Calculated properties

As measured, CaAl2O4 (P21/m) has a = 5.556, b = 3.763, c = 7.056 Å (on the paper's own axes). HSE predicts that calcium monoaluminate (CaAl2O4) in P21/m has a lattice constant a of 5.553 Å, a lattice constant b of 3.766 Å, a lattice constant c of 7.057 Å and a β of the conventional cell of 101.4 °.
r²SCAN gives NiFeB in Pnma a lattice constant a of 5.528 Å, a lattice constant b of 3.097 Å and a lattice constant c of 6.331 Å.
r²SCAN predicts that Mg3K2SiP4 in C2 has a lattice constant a of 5.907 Å, a lattice constant b of 13.88 Å and a lattice constant c of 5.919 Å.
r²SCAN predicts that NbWMo2 in F-43m has a lattice constant a of 6.375 Å.
r²SCAN gives Al4Au2PtAg in P21 (remark: doubtful: the k-mesh, or the interpolation on it, may be too coarse) a lattice constant a of 5.942 Å, a lattice constant b of 6.368 Å and a lattice constant c of 7.106 Å.
In the lab, Ca3Cu2O4Br2 (I4/mmm) shows a = 3.865, c = 23.62 Å (powder). r2SCAN+D3(BJ) gives Ca3Cu2O4Br2 in I4/mmm a lattice constant a of 3.832 Å, a lattice constant c of 23.39 Å, a density of 4.556 g/cm³, a mean distance to the nearest neighbour of 2.259 Å and a mean spacing of the layers of 11.70 Å.
GGA-PBEsol gives Er substituting for Sr in infinite-layer SrCuO2 in P4/mmm (1 in 8) a lattice constant a of 3.893 Å, a lattice constant c of 3.358 Å, a mean distance from the doped site to its 8 nearest neighbours of 2.414 Å and a change in volume per atom of -1.504 %.
r²SCAN gives Al9Pd2Ba in P6/mmm a lattice constant a of 8.136 Å and a lattice constant c of 4.071 Å.
r²SCAN gives AlB6N4P3 in R3m a lattice constant a of 2.946 Å and a lattice constant c of 50.80 Å.
r²SCAN gives Ga2Co in Fddd a lattice constant a of 4.721 Å, a lattice constant b of 8.799 Å, a lattice constant c of 16.21 Å, a density of 7.826 g/cm³, a mean distance to the nearest neighbour of 2.415 Å and a shortest distance between two atoms of 2.408 Å.
Measurements on ScAuSi (P-6m2) find a = 4.212 Å (single crystal, single-crystal diffractometry). r²SCAN gives ScAuSi in P-6m2 a lattice constant a of 4.223 Å, a lattice constant c of 6.880 Å, a density of 8.439 g/cm³, a mean distance to the nearest neighbour of 2.612 Å and a shortest distance between two atoms of 2.501 Å.
r²SCAN gives the Cu_Zn defect in Zn2Cd2MgO5 in I-4m2 (1 in 10) a lattice constant a of 3.365 Å, a lattice constant c of 23.70 Å, a mean distance from the doped site to its 4 nearest neighbours of 1.972 Å and a change in volume per atom of -0.123 %.
r²SCAN gives the Ir_Si defect in tantalum disilicide (TaSi2) in P3212 (1 in 18) a lattice constant a of 4.781 Å, a lattice constant c of 6.618 Å, a mean distance from the doped site to its 14 nearest neighbours of 2.844 Å and a change in volume per atom of 1.110 %.
r²SCAN gives Ir3Nb2Mg in P4/mmm a lattice constant a of 2.951 Å, a lattice constant c of 10.78 Å, a density of 13.92 g/cm³, a mean distance to the nearest neighbour of 2.728 Å and a shortest distance between two atoms of 2.703 Å.
r²SCAN gives CuYS2 in P21/c a lattice constant a of 6.380 Å, a lattice constant b of 6.989 Å and a lattice constant c of 6.724 Å.
r²SCAN predicts that NiPd3Ca2As4 in P-4m2 has a lattice constant a of 4.279 Å and a lattice constant c of 10.12 Å.
r²SCAN predicts that Zn3Hg2MgTe6 in P3m1 has a lattice constant a of 4.458 Å and a lattice constant c of 22.10 Å.
r²SCAN gives high-temperature tetragonal niobyl phosphate a lattice constant a of 6.428 Å and a lattice constant c of 4.090 Å.
r²SCAN predicts that the Ag_Bi defect in BiIn2Ni2 in P3m1 (1 in 6) has a lattice constant a of 4.463 Å, a lattice constant c of 5.423 Å, a mean distance from the doped site to its 11 nearest neighbours of 2.909 Å and a change in volume per atom of -2.303 %.
r²SCAN predicts that the Ta_Cu defect in roquesite (copper indium disulfide) (1 in 8) has a lattice constant a of 5.622 Å, a lattice constant c of 11.11 Å, a mean distance from the doped site to its 4 nearest neighbours of 2.347 Å and a change in volume per atom of 3.467 %.
r²SCAN predicts that CsK2Au3Sb2 in R-3m has a lattice constant a of 6.422 Å and a lattice constant c of 21.81 Å.
r²SCAN predicts that the As_Te defect in a sheet of Ga2S2Te (1 in 12) has a lattice constant a of 3.640 Å, a height between the outermost atoms of 6.623 Å, a mean distance from the doped site to its 6 nearest neighbours of 3.073 Å and a change in area per atom of -1.197 %.
GGA-PBEsol gives GaIn6ScN8 in Pm a lattice constant a of 6.064 Å, a lattice constant b of 3.485 Å and a lattice constant c of 11.19 Å.
r²SCAN gives Al2AsSb in R-3m a lattice constant a of 3.807 Å and a lattice constant c of 19.84 Å.